compound  space group  case  experiment  functional  volume [Å³/atom]
monoclinic LaY₂In₃Se₆  C2/c  -  -  HSE06 hybrid DFT  29.7
orthorhombic GaAl₃P₂As₂  Amm2  -  -  HSE06 hybrid DFT  21.7
monoclinic C₆N₄ (TCNE)  P2₁/c  biaxially strained by +0.8% in the (010) plane  -  r²SCAN+D3(BJ)  15.0
orthorhombic Mn₂AlGaGe₂  Imma  magnetic ordering: ferromagnetic  -  DFT (PBEsol)  14.4
rhombohedral CoCu₃Al₃  R3m  -  -  DFT (PBEsol)  12.6
monoclinic IrSnSe₄  P2/m  -  -  HSE06+D3(BJ)  20.7
tetragonal Np (neptunium)  P4/nmm  biaxially strained by +3% in the (001) plane  unstrained Np (Pnma): volume 19.22 Å³/atom (diffraction)  HSE06 hybrid DFT  18.3
Ir7RhNi2  P3m1  +1.5% uniaxial strain along [0001]  -  HSE06 hybrid DFT  13.5
AgGaSe2  P42/m  -  AgGaSe2 (I-42d): volume 24.42 Å³/atom (diffraction)  DFT (PBEsol)  29.5
Nb  Im-3m  -0.8% biaxial strain in the (110) plane  unstrained Nb (Im-3m): volume 17.98 Å³/atom (diffraction)  rev-vdW-DF2  18.0
rhombohedral Sc₆MoO₁₂  R3̄  -  -  r2SCAN meta-GGA  11.4
monoclinic C₆H₉N₃S₂  P2₁  -  -  r²SCAN+D3(BJ)  11.6
monoclinic C₂₀H₈Cl₄N₂  P2₁/c  at 2 gigapascals  C20H8Cl4N2 (P21/c) at ambient pressure: volume 11.88 Å³/atom (150 K, diffraction)  rVV10  10.5
tetragonal Ti₅Co₄Ag  P4/mmm  [110] axis strained uniaxially by +1.5%  -  DFT (PBEsol)  13.5
Cu3Au-type TiIr₃  -  at 4 gigapascals  TiIr3 (Pm-3m) at ambient pressure: volume 14.21 Å³/atom (diffraction)  HSE06 hybrid DFT  13.9
trigonal Fe₇Pd₂  P3̄m1  -  -  EAM (force field)  12.3